distrontium iridium tetroxide (Sr2IrO4) (#55) was studied in r2SCAN meta-GGA, where its atomic volume equals 14.1 Å3/atom. As measured, Sr2IrO4 (I41/acd) has a volume of 13.89 Å³/atom (diffraction).
Within r2SCANh, NaMg6GaS8 (#225) is found to have an atomic volume of 17.7 Å3/atom.
KV4O10F (#36) was studied in r2SCAN meta-GGA, where its atomic volume equals 15.1 Å3/atom.
Ni5GeO4(BO3)2 (Pnma) was studied in r2SCAN+U, where its atomic volume equals 9.3 Å3/atom.
Pd5Au7 (#10) was studied in r2SCAN meta-GGA, where its atomic volume equals 16.4 Å3/atom.
Within r2SCAN meta-GGA, CoNi2Cu (#123) is found to have an atomic volume of 10.9 Å3/atom.
Within HSE06 hybrid DFT, mercurous molybdate (Hg2MoO4) (#7) is found to have an atomic volume of 17.2 Å3/atom.
Within rev-vdW-DF2, Nb3B2C2 (#166) is found to have an atomic volume of 10.3 Å3/atom.